Calculated properties

When Al$_{2}$PBi (space group R-3m, no. 166) (biaxially strained by -1.2% in the (0001) plane) is calculated with GGA-PBEsol, the a-axis length is 3.646 angstrom and the unit-cell parameter c is 21.12 angstrom. We ran GGA-PBEsol on the (010) surface of YNiC2 (space group Amm2) (9.0 Å film) and found that its workfunction is 4.35 eV. We ran GGA-PBE on a MnP-type ZrTe(100) slab (3.7-Å-thick slab) and found that its near-Fermi-level density of states (DOS, window half-width ≈ 0.2 eV) is 1.722 states/eV per atom. We ran GGA-PBEsol on a Si(111) slab (9.4 Å film with H-terminated surfaces) and found that its valence band maximum below the vacuum level is 4.79 eV. When In substituting for Ti (site 2 of 2) in La2Ti2O7 (space group Cmc21) (1 in 8) is calculated with r²SCAN, the calculated width of the largest electronic gap close to E$_{F}$ is 2.361 eV and the calculated E$_{gap}$ (HOMO-LUMO) is 0.887 eV. Experiment gives undoped La2Ti2O7 (P21) an optical gap of 4.0 eV. When PtPdSi2 (space group Pmc21) is calculated with PET-OMAD-S (machine-learned potential) (remark: without LO-TO splitting), the highest Γ-point phonon frequency is 388 cm⁻¹. We ran r²SCAN on Zr$_{6}$CN$_{3}$ (space group R3, no. 146) and found that its near-Fermi-level density of states (DOS, window half-width ≈ 0.4 eV) is 0.521 states/eV per atom. We ran r²SCAN on Ti substituting for Sc (site 1 of 2) in ScAlN2 (space group P-3m1) (1 in 12) and found that its calculated width of the largest electronic gap close to E$_{F}$ is 0.468 eV and its calculated E$_{gap}$ (HOMO-LUMO) is 0.000 eV. We ran revPBE+D3(BJ) on a H$_{\mathrm{i}}$ (q = 0) center in Zn$_{6}$S$_{3}$SeTe$_{2}$ (space group Pmm2, no. 25) (24-atom supercell) and found that its net spin magnetisation per cell is 0.960 μB and its largest local magnetic moment (spin contribution) is 0.547 μB. When Cu2ZnGeTe4 (space group I-42m) (under -0.5% of biaxial strain in the (001) plane (on the ordered crystal's own axes)) is calculated with GGA-PBEsol, the a-axis length is 5.957 angstrom and the unit-cell parameter c is 11.95 angstrom. When unstrained Cu2ZnGeTe4 (I-42m) is measured, a = 5.999, c = 11.918 Å (powder X-ray diffraction). When an AlIn$_{3}$N$_{4}$(11-20) slab (space group P3m1, no. 156) (5.1-Å-thick slab) is calculated with GGA-PBEsol, the electron affinity χ is 4.72 eV. When a V$_{\mathrm{Sn}}$ (q = 0) center (site 5 of 5) in Sn$_{2}$Na (space group C2/m, no. 12) (24-atom supercell, Na-rich conditions) is calculated with r2SCAN+SOC (remark: doubtful: it includes the strain energy of another functional's geometry), the ΔE$_{f}$ is 1.06 eV. When Cd$_{2}$Zn$_{2}$Mg$_{2}$SSe$_{5}$ (space group P3m1, no. 156) is calculated with PET-OMAD-S (machine-learned potential), the ΔE$_{f}$ is -0.80 eV per atom. When wurtzite AlN (space group P63mc) is calculated with SCAN (remark: doubtful: it includes the strain energy of another functional's geometry), the ΔE$_{f}$ is -1.71 eV per atom. Experiment gives AlN (P63mc) a formation enthalpy of -318 kJ/mol (hexagonal, 298 K). We ran rev-vdW-DF2 on As substituting for S (site 4 of 4) in HfSnS4 (space group P3m1) (6.25% As) (remark: doubtful) and found that its net spin magnetisation per cell is 0.376 μB and its largest local magnetic moment (spin contribution) is 0.093 μB. When an AgKBr$_{2}$(10-10) slab (space group P-3m1, no. 164) (11.0-Å-thick slab) is calculated with GGA-PBEsol, the valence band maximum below the vacuum level is 5.32 eV. We ran GGA-PBEsol on cubic Laves phase Pt$_{2}$Ca and found that its near-Fermi-level density of states (DOS, window half-width ≈ 0.4 eV) is 0.611 states/eV per atom. We ran HSE06@PBE on the (11-20) surface of h-MgO (space group P63/mmc) (10.5 Å film) and found that its calculated energy gap is 4.63 eV. In experiments on bulk MgO (rock-salt, Fm-3m), the band gap is 8.0 eV (approximate value). When a V$_{\mathrm{Hf}}$ (q = 0) center in ZrHfCN (space group R3m, no. 160) (28-atom cell, μ$_{i}$ = μ$_{i}$(pure element)) is calculated with r²SCAN (remark: doubtful: it includes the strain energy of another functional's geometry), the ΔE$_{f}$ is 5.42 eV. We ran GGA-PBEsol on α-CsCl and found that its hole effective mass (harmonic mean over directions) is 1.247 m_e. We ran r2SCAN+D3(BJ) on a 2D form of Sb$_{4}$S$_{3}$Se$_{3}$ (space group Pmn2$_{1}$, no. 31) (1-layer) and found that its average nearest-neighbor distance is 2.557 angstrom, its thickness between the outermost atoms is 6.891 angstrom, its a-axis length is 3.871 angstrom and its length of lattice vector b is 9.372 angstrom. We ran DFT-LDA on a neutral Sc-on-Ge antisite (next to 4 Ga, 2 Ge, 4 Sc and 2 Zr) in ScZrGa2Ge2 (space group Amm2) (36-atom cell, from the pure elements) (remark: doubtful: it includes the strain energy of another functional's geometry) and found that its ΔE$_{f}$ is 0.10 eV. When a Zn$_{\mathrm{Al}}$ center (next to 4 As) in Al$_{2}$PAs (space group R3m, no. 160) (1 out of 16) is calculated with HSEsol (remark: doubtful), the net spin magnetisation per cell is 0.000 μB and the largest local magnetic moment (spin contribution) is 0.000 μB. We ran PET-OMat-S (machine-learned potential) on AuPt (space group P4/mmm, no. 123) and found that its ΔE$_{f}$ is 0.01 eV per atom. When Cd substituting for Ga in BaLaGaO4 (space group P212121) (1 in 4) is calculated with GGA-PBE, the a-axis length is 6.007 angstrom, the length of lattice vector b is 7.296 angstrom, the unit-cell parameter c is 10.26 angstrom, the ⟨d$_{NN}$⟩ (dopant site, 4-fold coordination) is 2.166 angstrom and the change in cell volume per atom is 1.628 %. When a 2D form of Ge$_{2}$Sb$_{4}$Se$_{3}$Te$_{5}$ (space group Cm, no. 8) (1-layer) is calculated with rev-vdW-DF2 (remark: doubtful), the valence band maximum below the vacuum level is 5.59 eV. When an AlYSi(110) slab (space group Cmcm, no. 63) (3.7-Å-thick slab) is calculated with DFT-LDA (remark: doubtful: it includes the strain energy of another functional's geometry), the γ$_{surf}$ is 1.66 J/m^2. When a (001)-cut slab of ScSb (≈12 Å thick, Sc → Al substitution at the outermost Sc sites) is calculated with GGA-PBE, the average nearest-neighbor distance is 2.876 angstrom, the thickness between the outermost atoms is 9.412 angstrom and the d$_{NN}$ between a substituted site and the rest of the film is 2.775 angstrom. When a neutral Si vacancy (8-fold site) in Sr5Si3 (space group I4/mcm) (32-atom cell) is calculated with optB88-vdW, the near-Fermi-level density of states (DOS, window half-width ≈ 0.4 eV) is 0.467 states/eV per atom. We ran GGA-PBEsol on Li2H4O2BrCl (space group P21/m) (remark: doubtful) and found that its hole effective mass (harmonic mean over directions) is 1.503 m_e. We ran GGA-PBE on a 2D form of Bi$_{2}$Sb$_{2}$SeS$_{3}$Te$_{2}$ (remark: doubtful: it includes the strain energy of another functional's geometry) and found that its mixing energy relative to isostructural BiSbSe$_{2}$Te and BiSbS$_{2}$Te sheets is -0.943 meV per atom. When a V$_{\mathrm{C}}$ (q = 0) center (next to 3 Nb and 3 Ti) in Al$_{2}$Nb$_{3}$TiC$_{2}$ (space group P3m1, no. 156) (32-atom cell, μ$_{i}$ = μ$_{i}$(pure element)) is calculated with r²SCAN (remark: doubtful: it includes the strain energy of another functional's geometry), the ΔE$_{f}$ is 3.22 eV.